Calculated properties

HSE06 gives tetragonal Na₂InNbO₄ [No. 121] (remark: doubtful: it relaxed to a cell whose proportions differ from the given one's by over 8%) a calculated minimum vertical band gap of 3.797 eV and a direction-averaged hole mass mh (harmonic mean) of 1.891 m_0.
HISS predicts that Al2Se3 [Cc] (-1% biaxial strain in the (001) plane) has a calculated minimum vertical band gap of 3.481 eV, a strain energy of 1.087 meV atom⁻¹ and a mean in-plane stress σ∥ (positive = tensile) of -0.717 GPa. In experiments on unstrained Al2Se3 (Cc), the band gap is 3.1 eV.
HSE12 predicts that monoclinic Ag₂CdSiSSe₃ [No. 8] (biaxially strained by +1% in the (001) plane) has a calculated minimum vertical band gap of 1.884 eV, a strain energy of 0.901 meV atom⁻¹ and a mean in-plane stress σ∥ (positive = tensile) of 0.574 GPa.
LAK gives monoclinic SnZrGe₂O₇ [No. 5] a calculated minimum vertical band gap of 3.465 eV.
HSE06 predicts that cubic Sr₂AuBi [No. 225] (keeping the Sr₂AuSb lattice) has a calculated minimum vertical band gap of 0.685 eV.
PBEsol predicts that hexagonal zinc telluride (ZnTe) [No. 181] (+2.4% equibiaxial strain in (112̄0), other strain components zero) has a calculated minimum vertical band gap of 0.315 eV. Experiment gives unstrained ZnTe (sphalerite, F-43m) a band gap of 2.25 eV (at Γ).
HSE06 gives Al4BNP4 [R3m] a calculated minimum vertical band gap of 1.242 eV.
HISS gives rhombohedral SnGe₃Se₂Te₂ [No. 160] a calculated minimum vertical band gap of 0.875 eV.
HSE06 predicts that rhombohedral Cd₅SeTe₄ [No. 160] (biaxially strained by -2% in the (0001) plane) has a calculated minimum vertical band gap of 1.193 eV, a strain energy of 6.520 meV atom⁻¹ and a mean in-plane stress σ∥ (positive = tensile) of -1.558 GPa. As measured, unstrained Cd5SeTe4 (alloy, F-43m) has a band gap of 1.43 eV (photoluminescence).
HSE06 gives monoclinic Al₃SbS₄Se₂ [No. 8] a calculated minimum vertical band gap of 3.101 eV.
HSE06 predicts that SrSnF6 [P312] (+1.8% shear strain between [11-20] and [1-100]) has a calculated minimum vertical band gap of 8.056 eV.
RS-DDH gives cubic K₆OSI₂ [No. 225] a calculated minimum vertical band gap of 3.549 eV.
HSE06 gives Ga3Al2As4Sb [Imm2] a calculated minimum vertical band gap of 1.280 eV and a direction-averaged hole mass mh (harmonic mean) of 0.179 m_0.
evGW0@r2SCAN gives monoclinic calcium metatantalate (CaTa₂O₆) [No. 12] a calculated minimum vertical band gap of 6.695 eV.
HSE06 gives KSe [Immm] a calculated minimum vertical band gap of 2.284 eV.
r²SCAN predicts that cubic Mg₃HgS₄ [No. 215] (+3% equibiaxial strain in (110), other strain components zero) has a calculated minimum vertical band gap of 2.115 eV.
PBEsol gives NaHS [I4/m] (-1.2% biaxial strain in the (001) plane) a calculated minimum vertical band gap of 2.823 eV.
LC-ωPBE predicts that rhombohedral KNaPb₂Br₆ [No. 146] (uniaxially strained by +1.6% along [11̄00]) has a calculated minimum vertical band gap of 7.982 eV.
HSE06 gives FrBe2BO3F2 [R32] (+1% biaxial strain in the (0001) plane) a calculated minimum vertical band gap of 7.385 eV.
HSE06 gives cubic VCoSi [No. 216] (biaxially strained by +0.8% in the (001) plane) a calculated minimum vertical band gap of 1.826 eV.
MS0 gives rhombohedral Ga₅P₄As [No. 160] a calculated minimum vertical band gap of 1.622 eV. Experimentally, GaP0.8As0.2 (alloy, F-43m) has a smallest direct gap of 2.44 eV (polycrystal, 1e+17 carriers per cm³, 300 K, electroreflectance).
HSE06 predicts that orthorhombic Li₄CuNI₂ [No. 71] has a calculated minimum vertical band gap of 2.498 eV.
SCAN+rVV10 gives rhombohedral LiLaTe₂ [No. 166] a calculated minimum vertical band gap of 2.272 eV.
r²SCAN predicts that tetragonal RbAgSe [No. 129] (keeping the RbNaSe lattice) has a calculated minimum vertical band gap of 0.935 eV.
HISS+SOC predicts that monoclinic Cu₂CdSnSTe₃ [No. 8] has a calculated minimum vertical band gap of 1.048 eV.
TASK predicts that orthorhombic Cd₄HgS₄Te [No. 44] (+2% equibiaxial strain in (001), other strain components zero) has a calculated minimum vertical band gap of 1.354 eV.
vdW-DF3-opt2 gives Ba2AlTaO6 [Fm-3m] a calculated minimum vertical band gap of 3.604 eV.
HSE06 gives NaRbZnS2 [P3m1] a calculated minimum vertical band gap of 2.072 eV.
HSE06 gives monoclinic NaPS₂ [No. 15] (keeping the NaAsS₂ lattice) a calculated minimum vertical band gap of 1.734 eV.
B1WC gives ScZrTaO6 [P42nm] (+1.2% biaxial strain in the (001) plane) a calculated minimum vertical band gap of 4.834 eV.
AM05 predicts that tetragonal copper aluminum sulfide (CuAlS₂) [No. 115] has a calculated minimum vertical band gap of 1.664 eV. Experiment gives CuAlS2 (chalcopyrite, I-42d) a band gap of 3.49 eV.
r2SCAN+D3(BJ) predicts that Rb2Li2Cd2Se3S [C2] has a calculated minimum vertical band gap of 2.214 eV.